DFT results

HgIn2Te4 (I-42m)
functional: r2SCAN+rVV10
calculated VBM–CBM gap: 0.86 eV
observed: band gap 0.9 eV (defect stannite, single crystal, 300 K, direct, E perpendicular to c, electroreflectance)

Na2ZnSn5 (I-42d)
functional: r2SCAN
D_calc: 5.15 g/cm^3
cohesive energy: 2.66 eV/atom

trigonal SrCd2Sb2 (P-3m1)
functional: r2SCAN
m_h* along the heaviest direction: 0.50 m_0
separation ΔE between the top valence band and the next lower band at the hole band edge: 0.00 eV
minimum energy separation to the next conduction band for states near the CBM: 0.67 eV
minimum splitting between the top two valence bands near the VBM: 0.00 eV
splitting between the spin-up and spin-down conduction band minima: 0.00 eV
magnitude of the exchange splitting of the valence band edge: 0.00 eV

LiLuMgN2 (P3m1)
functional: Boltzmann equation in r2SCAN
relative coherence contribution to the lattice thermal conductivity at room temperature (BTE, r2SCAN): 5 %
lattice thermal conductivity (κ_xx + κ_yy + κ_zz)/3 at room temperature in r2SCAN: 8.5 W/(m·K)
r2SCAN Boltzmann-transport lattice thermal conductivity anisotropy (highest/lowest direction) at room temperature: 3.76
smallest eigenvalue of the κ_L tensor at room temperature (r2SCAN-BTE): 3.00 W/(m·K)
mean relative phonon linewidth at room temperature (BTE, r2SCAN): 1.5 %

monoclinic BiBr3 (P2_1/c)
functional: HSE06+D3
calculated smallest direct band-gap energy E_g,dir: 3.46 eV
D_calc: 6.20 g/cm^3
decomposition energy ΔE_d (compound minus competing phases): 7 meV/atom
observed: density 5720 kg/m³ (298 K)

KCd4As3 (P4/mmm)
functional: r2SCAN+rVV10
volume per atom: 25.9 A^3/atom
observed: KCd4As3 (R-3m): volume 25.91 Å³/atom (200 K, diffraction)

tetragonal ZrNb7 (P4/mmm)
functional: r2SCAN
formation energy from the elements: 0.05 eV/atom

Sc2TcZn3 (R-3m)
functional: r2SCAN
formation energy from the elements: -0.37 eV/atom

monoclinic NH4SbS2 (C2/c)
functional: HSE06
calculated VBM–CBM gap: 2.42 eV

cubic YIr4Cd (F-43m)
functional: r2SCAN
formation energy from the elements: -0.42 eV/atom

Na6Mg2(CO3)4(SO4) (Fd-3)
functional: r2SCAN
formation energy from the elements: -2.02 eV/atom

AgC4N3 (Cmcm)
functional: r2SCAN
volume per atom: 21.2 A^3/atom